Within revM11, ordered Hg0.25Zn0.75S (P-43m, cubic) (ordered variant in P-43m) is found to have a calculated band gap of 7.07 eV. Within B3LYP, YAuOS (Cmme, orthorhombic) ((001) plane strained biaxially by +2%, remaining dimensions unchanged) is found to have a calculated band gap of 1.78 eV. SnPbAs2 (R3m, rhombohedral) ([11-20], [1-100] shear strain component = +2.4%) was studied in HSE12, where its calculated band gap equals 0.00 eV. Rb4ZrTiSb4 (I222, orthorhombic) was studied in GGA-PBEsol, where its calculated band gap equals 0.27 eV. Within GGA-PBEsol, Ba2IrO4 (I4/mmm, tetragonal) (ε_biax = +0.8% in the (100) plane) is found to have a calculated band gap of 0.00 eV. Experimentally, Ba2IrO4 (I4/mmm) has a band gap of 0.11 eV (film, 295 K, optical absorption edge). Within LAK, TiBi (P63/mmc, hexagonal) (starting model isostructural with NiAs) is found to have a calculated band gap of 0.00 eV. Within PBEsol0, rocksaline MgMoN2 is found to have a calculated band gap of 2.09 eV. PbTeO3 (P21/c, monoclinic) was studied in r²SCAN, where its calculated band gap equals 3.25 eV. C2H4O2SSe (Pc, monoclinic) (-2% strain applied along the [010] axis) was studied in DD-PBE0, where its calculated band gap equals 6.00 eV. Within HSE, MoRu6Co3 (P3m1, trigonal) (ε_biax = +2% in the (10-10) plane) is found to have a calculated band gap of 0.00 eV. Within GGA-PBEsol, VGeO4 (Pmmn, orthorhombic) is found to have a calculated band gap of 0.00 eV. CoAl2SO8 (Cmmm, orthorhombic) (ε_biax = +0.8% in the (001) plane) was studied in HSE, where its calculated band gap equals 1.77 eV. Bi2Si3O9 (P63/m, hexagonal) (-1.2% strain applied along the [1-100] axis) was studied in M11, where its calculated band gap equals 10.58 eV. Lu2Bi4O9 (C2/m, monoclinic) was studied in vdW-DF-C09, where its calculated band gap equals 1.16 eV. ZrTiVN3 (P3m1, trigonal) (ε_biax = +2.4% in the (0001) plane) was studied in DFT-LDA, where its calculated band gap equals 0.00 eV. Mg2Cd2S3Se (Pmm2, orthorhombic) was studied in CAM-B3LYP, where its calculated band gap equals 5.62 eV. Within mBJ, CaZn2O3 (Immm, orthorhombic) (at 5 GPa) is found to have a calculated band gap of 3.07 eV. Within HSE, CaCd5Se6 (C2/m, monoclinic) is found to have a calculated band gap of 1.12 eV. Within HSE, AgRuNi2C (P4/mmm, tetragonal) is found to have a calculated band gap of 0.00 eV. HfZrTiSe6 (Cm, monoclinic) was studied in HSE, where its calculated band gap equals 0.67 eV. TiTa2Ge2 (P4/mbm, tetragonal) ([001], [100] shear strain component = +6.75%) was studied in WC, where its calculated band gap equals 0.00 eV. Ge6H12N3OP (R3m, rhombohedral) was studied in rVV10, where its calculated band gap equals 2.38 eV. ZrCdAl2 (P4/mmm, tetragonal) was studied in HSEsol+SOC, where its calculated band gap equals 0.00 eV. Within DFT-LDA, Co3Pt2Si5 (C2/m, monoclinic) is found to have a calculated band gap of 0.00 eV. Within GGA-PBEsol, Ca2Au2Cu3 (C2/m, monoclinic) (-2.4% strain applied along the [001] axis) is found to have a calculated band gap of 0.00 eV. B6NP5 (Pmm2, orthorhombic) (ε_biax = -3% in the (001) plane) was studied in DD-RSH-CAM, where its calculated band gap equals 1.44 eV. ScInS2 (R3m, rhombohedral) (at 1 GPa) was studied in HSE, where its calculated band gap equals 0.80 eV. Within r2SCAN+rVV10, Hf3Ni2Si3Ge (Cm, monoclinic) is found to have a calculated band gap of 0.00 eV. Within r²SCAN, Co2PtNi (Amm2, orthorhombic) (ε_biax = -3% in the (100) plane) is found to have a calculated band gap of 0.00 eV. Within GGA-PBEsol, In4GeP2Te (I-42m, tetragonal) is found to have a calculated band gap of 0.00 eV. Within MGGAC, Ag2HgGeS2Se2 (Fmm2, orthorhombic) is found to have a calculated band gap of 0.78 eV. Within HSE, Mg3HgZn4Se8 (P3m1, trigonal) is found to have a calculated band gap of 1.54 eV.